Computed values

Formula  Space group  Case  experiment  Method  Computed energy band gap [eV]
HfWO5  Pmc21  on the lattice of TiWO5  -  HSE06  2.24
CdSnO3  R3m  -  CdSnO3 (Pnma): band gap = 3.0 eV (powder)  HSE06  1.03
cubic SrSnO3  -  -  SrSnO3 (Pnma): band gap = 3.93 eV  HSE06  3.13
rutile HfO2  P4_2/mnm, no. 136  -  HfO2 (phase not stated): band gap = 5.8 eV  PW91  3.97
InGaN2  R3m  -  In0.5Ga0.5N (alloy, wurtzite, P63mc): band gap = 1.75 eV (film, 295 K, optical absorption)  HSEsol  1.23
Mg3PAs  Cmme, no. 67  under biaxial strain of -1% in the (100) plane  -  GLLB-SC  1.69
rutile TiO2  P42/mnm  +1.5% biaxial strain in the (001) plane, other dimensions held  unstrained TiO2 (rutile, P42/mnm): band gap = 3.0 eV  GW (G0W0 from PBE)  3.19
delafossite AgInO2  R-3m  -  band gap = 2.05 eV (3-layer polytype, powder, diffuse reflectance)  PBEsol  0.26